First-principles data

Nb in Im-3m by PBE => density of states at the Fermi level 1.529 states/eV per atom, mean Fermi velocity 5.768 10⁵ m/s
InGaS2, sheet, on the lattice of InGaSe2 by PBEsol (remark: doubtful) => electron affinity 4.88 eV
Co-Pd-Cu compound CoPdCu in P-3m1 by PBEsol => lattice constant a 2.610 Å, lattice constant c 12.54 Å, density 10.28 g/cm³, mean distance to the nearest neighbour 2.550 Å, shortest distance from Cu to its first shell of neighbours 2.499 Å, longest distance from Cu to its first shell of neighbours 2.636 Å
TaW2ReSe8 (tantalum tungsten rhenium selenide) in Pmm2, uniaxial strain ∥ [001]: +1.6% by PBE+D3(BJ) => longest distance from Se to its first shell of neighbours 2.578 Å, mean transverse strain -0.274 %
Ge2Si3C3Sn2 in P3m1 by MS2 => density of states within about 0.2 eV of the Fermi level 0.078 states/eV per atom
MgIr2O4 (magnesium iridium oxide) in Fd-3m, (001)-plane biaxial strain: +1% by PET-OMAD-S (machine-learned potential) => lowest optical phonon at the zone centre (negative if imaginary) 121.8 cm⁻¹
zinc-blende gallium nitride by LDA => volume 11.1 Å³ per atom [experiment: GaN (P63mc): volume = 11.52 Å³/atom (diffraction)]
Ti2HfMoC4 (titanium hafnium molybdenum carbide) in P2/m, ε = +3.6% along [001], all other strain components zero by PBEsol => density of states within about 0.2 eV of the Fermi level 0.405 states/eV per atom
SnGe (tin germanide) in P63mc by rev-vdW-DF2 (remark: doubtful: it includes the strain energy of another functional's geometry) => energy of formation 0.05 eV per atom
GaPb in C2/m by PBE+D3 => density of states within about 0.2 eV of the Fermi level 0.413 states/eV per atom, mean Fermi velocity 11.29 10⁵ m/s
Li2PdI6 in I4/mmm by r²SCAN => density of states within about 0.2 eV of the Fermi level 0.046 states/eV per atom
Mg3Al3InSc2O12 in Cm, (001)-plane biaxial strain: +1.5% by r²SCAN => volume 11.1 Å³ per atom
Ga3BP3Sb in Pmm2 by r²SCAN (remark: doubtful) => density of states within about 0.2 eV of the Fermi level 0.026 states/eV per atom
Li2VNbSe6 (lithium vanadium niobium selenide) in P4/m by PET-OMat-S (machine-learned potential) => lowest optical phonon at the zone centre (negative if imaginary) -151.0 cm⁻¹
Hg2SSe in P3m1, (0001)-plane biaxial strain: -1% by WC => volume 27.6 Å³ per atom
MgCd2ZnTe4 (magnesium cadmium zinc telluride) in Cm by GLLB-SC => mean electron mass 0.12 electron masses
WCr3O12 in Pm by PBEsol => calculated band gap 1.16 eV
Sr3HfTi2O9 (strontium hafnium titanium oxide) in P4/mmm, pressure: 7.5 GPa by MACE-MPA-0 (machine-learned potential) => volume 12.4 Å³ per atom
Cd5Zn3S8 (cadmium zinc sulfide) in Cm by PBE => mean distance from the S site to its 4 nearest neighbours 2.492 Å
D03 Mn3Ga in Fm-3m, on the lattice of Ru3Ga by vdW-DF-C09 => calculated band gap 0.00 eV [experiment: unstrained Mn3Ga (tetragonal DO22, I4/mmm): band gap = 0 eV (a metal, no gap)]
MgZn6O7 (magnesium zinc oxide) in R3m, (0001)-plane biaxial strain: +1% by SevenNet-0+D3(BJ) (machine-learned potential) => volume 12.3 Å³ per atom
NiIn2O4 in Fd-3m by LDA (remark: doubtful: it includes the strain energy of another functional's geometry) => energy of formation -1.35 eV per atom
CaH12O6Br2 in P321, ε = +1% along [0001], all other strain components zero by PBEsol => mean electron mass 0.40 electron masses
Al2NP in R3m, uniaxial strain ∥ [1-100]: +1.6% by r²SCAN (remark: without LO-TO splitting) => top optical phonon 657 cm⁻¹